Calculated properties

Formula  Space group  System  experiment  Theory  Atomic volume [Å³ per atom]
tetragonal AlBeGaSe$_{4}$  I$\bar{4}$  +0.8% biaxial strain parallel to (001)  -  DFT-r2SCAN  22.7
trigonal AlGaN$_{3}$Sc  P3m1  +1.5% biaxial strain parallel to (0001)  -  DFT-r2SCAN  10.0
tetragonal CuGeSiTi  P4/nmm  -  -  SevenNet-l3i5 (machine-learned potential)  14.6
Li2SiS3  Cmc21  at 4 GPa  -  DFT-HSE06  17.9
tetragonal Ba$_{2}$NaOSb  P4/mmm  -  -  DFT-HSE06  28.6
orthorhombic Ag$_{2}$PbS$_{2}$Se$_{2}$Si  Fmm2  -  -  PET-OMAD-S (machine-learned potential)  24.1
orthorhombic Cl$_{4}$MgNa$_{2}$  Cmmm  -  -  DFT-r2SCAN  24.0
D03 Fe$_{3}$Ga  Fm$\bar{3}$m  external pressure of 6 GPa  Fe3Ga (Pm-3m) at ambient pressure: volume 12.67 Å³/atom (diffraction)  PET-OMat-S (machine-learned potential)  11.1